Calculated properties

Q: What does MACE-MPA-0 (machine-learned potential) give for TiRuO4 (P2_1/c, monoclinic)?
A: The bulk modulus K is 246 GPa.

Q: What does PET-OMat-S (machine-learned potential) give for ordered GaAs0.8Sb0.2 (Cm, monoclinic) (uniaxial strain ε = +3% along [010])?
A: The atomic volume is 25.4 Å³/atom.

Q: What does SevenNet-l3i5 (machine-learned potential) give for Cr5P4I4 (P3m1, trigonal) ((0001)-plane biaxial strain: +3%, cell clamped out of plane)?
A: The strain energy per atom is 14.17 meV/atom and the average of the two in-plane principal stresses (tension taken as positive) is 3.022 GPa.

Task: estimate the PBEsol result for Li2MnF4 (Cmmm, orthorhombic).
Answer: d_max from Li to its first coordination shell 1.932 Å

Task: estimate the r2SCAN+SOC result for Tl2LiSbI6 (Fm-3m) (remark: doubtful: it includes the strain energy of another functional's geometry).
Answer: formation energy per atom -0.73 eV atom⁻¹

Q: What does B3LYP give for Sr2AlNbO6 (P4/mmm, tetragonal) (-1% (100) biaxial strain)?
A: The calculated direct gap E_g,dir is 2.669 eV.

Q: What does PBE give for HgTe (P3221) (+2% biaxial strain in the (0001) plane)?
A: The lattice parameter a is 4.850 Å, the cell length c is 10.36 Å, the volumetric mass density is 7.748 g/cm^3, the ⟨d_NN⟩ is 2.727 Å, the minimum first-shell distance around Hg is 2.727 Å and the d_max from Hg to its first coordination shell is 2.727 Å.
Experiment gives unstrained HgTe (sphalerite, F-43m) a density of 8.0855 g/cm³ (298 K, X-ray density).

Task: estimate the vdW-DF-cx result for CuAsBr4 (C2/m).
Answer: formation energy per atom -0.64 eV atom⁻¹

Task: estimate the SevenNet-0 (machine-learned potential) result for a two-dimensional crystal of HfSiTe (under an in-plane biaxial strain of +2%) (remark: without LO-TO splitting).
Answer: highest optical phonon frequency at Γ 278 cm^-1

Q: What does r²SCAN give for YFe3 (R-3m) (-0.75% uniaxial strain along [0001])?
A: The mean ε_trans is 0.183 %.

Q: What does SevenNet-0 (machine-learned potential) give for Ca2MgZn3O6 (R3, rhombohedral) (-3% (0001) biaxial strain)?
A: The atomic volume is 13.6 Å³/atom.

Q: What does PET-OMAD-S+D3(BJ) (machine-learned potential) give for ordered Sn0.125Si0.875C (R3m, rhombohedral)?
A: The atomic volume is 10.8 Å³/atom.

Task: estimate the PBEsol result for MgAl2O4 spinel.
Answer: electron effective mass 0.37 m_e

Task: estimate the PBE result for Sc2LuAlO6 (R3, rhombohedral) (same cell size and shape as Ga2LuAlO6).
Answer: reciprocal of the direction-averaged inverse hole effective mass 1.956 m_e

Task: estimate the PBE result for BaAu2 (P6/mmm, hexagonal).
Answer: formation energy per atom -0.77 eV atom⁻¹

Task: estimate the PBE result for Ga3P2As (Imm2).
Answer: electron effective mass 0.06 m_e

Task: estimate the PBE result for rutile SnO2.
Answer: elastic stiffness constant C33 376.2 GPa and elastic stiffness constant C44 84.61 GPa
When it is measured, the C33 is 449.6 GPa (single crystal) and the C44 is 103 GPa (single crystal, ultrasonic pulse superposition).

Q: What does B3LYP give for TiSiO4 (P2)?
A: The calculated direct gap E_g,dir is 5.964 eV.

Task: estimate the LDA result for WVS2Se2 (P-6m2, hexagonal) (uniaxial strain ε = +1% along [1-100]).
Answer: density of states within about 0.2 eV of the Fermi energy 0.564 states/eV per atom and maximum local spin moment 0.001 Bohr magnetons

Task: estimate the PBE result for BaTaO3 (Pm-3m, cubic).
Answer: volumetric mass density 8.710 g/cm^3, ⟨d_NN⟩ 2.230 Å, lattice parameter a 4.118 Å and Ta-site bond length averaged over the 6 nearest neighbours 2.059 Å

Task: estimate the SevenNet-0 (machine-learned potential) result for pyrochlore Y2Mn2O7 (+2% (110) biaxial strain).
Answer: atomic volume 11.8 Å³/atom
Measurements on unstrained Y2Mn2O7 (Fd-3m) find a volume of 11.03 Å³/atom (diffraction).

Task: estimate the rVV10 result for Mo4SSe7 (Pm) (+2% uniaxial strain along [100], other dimensions held).
Answer: electron effective mass 0.82 m_e

Task: estimate the RPBE result for bcc Fe.
Answer: elastic stiffness constant C12 134.2 GPa, elastic stiffness constant C44 81.59 GPa, maximum local spin moment 2.282 Bohr magnetons, Poisson's ratio (Voigt–Reuss–Hill average) 0.320, longitudinal sound speed in the polycrystalline material 5.799 km/s and transverse elastic wave velocity in the polycrystal 2.981 km/s
In experiments on Fe (Im-3m), the C12 is 141 GPa (α, single crystal), the C44 is 116 GPa (bcc, 250 K), the ordered moment is 2.18 μB (for Fe, spin moment, 3d plus 4s, neutron diffraction), the Poisson's ratio is 0.29 (polycrystal, 295 K), the longitudinal speed of sound is 5950 m/s (298 K, electrolytic iron) and the transverse speed of sound is 3224 m/s (293 K, soft iron).

Q: What does r²SCAN give for a sheet of CrOBr (+1.5% biaxial strain in its plane)?
A: The maximum local spin moment is 2.906 Bohr magnetons.

Task: estimate the vdW-DF2 result for RhCoPtAl3 (P4mm, tetragonal) (remark: doubtful: it includes the strain energy of another functional's geometry).
Answer: formation energy per atom -0.79 eV atom⁻¹

Task: estimate the HSE06 result for a two-dimensional crystal of ordered GeS0.5Se0.5 (uniaxial ε = +2% along the shortest lattice translation).
Answer: EA 3.21 eV

Q: What does PBE give for wurtzite InP?
A: The formation energy per atom is -0.24 eV atom⁻¹.
Experimentally, InP (F-43m) has a formation enthalpy of -88.7 kJ/mol (298 K).

Task: estimate the r²SCAN result for WC-type NbN (remark: doubtful: it includes the strain energy of another functional's geometry).
Answer: E − E(P63/mmc) -23.06 meV/atom

Task: estimate the PBEsol result for Re4As6S3 (R3m, rhombohedral) (uniaxial strain ε = +1% along [11-20]).
Answer: atomic volume 18.6 Å³/atom

Task: estimate the PBEsol result for ordered Si0.5Ge0.5 (P-6m2, hexagonal) (uniaxial strain ε = +2% along [11-20]).
Answer: softest optical mode frequency at q = 0 (negative if unstable) 63.99 cm^-1

Q: What does r²SCAN give for hcp Ti?
A: The density of states within about 0.2 eV of the Fermi energy is 0.901 states/eV per atom, the average electron speed at the Fermi level is 3.160 10⁵ m/s, the isotropic shear modulus μ (Hill approximation) is 51.72 GPa, the Young's modulus E in the Hill approximation is 135.3 GPa, the elastic stiffness constant C11 is 186.9 GPa and the elastic stiffness constant C12 is 90.47 GPa.
Measurements on it find a shear modulus of 43.8 GPa (293 K, isotropic aggregate), a Young's modulus of 110 GPa (hcp), a C11 of 162 GPa (hexagonal, single crystal, 298 K) and a C12 of 92 GPa (hcp alpha, single crystal, ultrasonic).

Q: What does PBEsol+SOC give for Sr2Si (Fm-3m, cubic) (same cell size and shape as Ca2Si) (remark: doubtful: the gap is so narrow that the bands may be crossed or inverted)?
A: The calculated E_gap is 0.02 eV.